Calculated properties

monoclinic Ga₃Al₂As₄P (Cm) by LDA -> cell volume per atom 21.7 Å3/atom
ilmenite-type ZnGeO₃ (R-3) by PBE -> cell volume per atom 10.3 Å3/atom
orthorhombic BaPbHfZrO₆ (Pmmm) by PBEsol -> cell volume per atom 14.3 Å3/atom
tetragonal MnVFe₂Co₂Si₂ (P-4m2) by PBE -> cell volume per atom 11.1 Å3/atom
trigonal Cd₂SSe (P3m1) by Stillinger-Weber (force field) -> cell volume per atom 26.2 Å3/atom
monoclinic Li₃PSeS₃ (Cm) by PBE+D4 -> cell volume per atom 19.8 Å3/atom
GeSb2Te4 (R3m) by optB88-vdW -> cell volume per atom 33.4 Å3/atom
cubic K₃Na (Fm-3m) by PBEsol -> cell volume per atom 60.4 Å3/atom
AlCu (C2/m) by EAM (force field) -> cell volume per atom 13.2 Å3/atom
B2 MgAu (Pm-3m) by LDA -> cell volume per atom 16.7 Å3/atom [experimental value: volume 17.31 Å³/atom (diffraction)]
rhombohedral Al₄BiAs₂Sb (R3m) by PBE -> cell volume per atom 27.4 Å3/atom
monoclinic NbWS₄ (Pm) by GFN1-xTB (tight binding) -> cell volume per atom 16.4 Å3/atom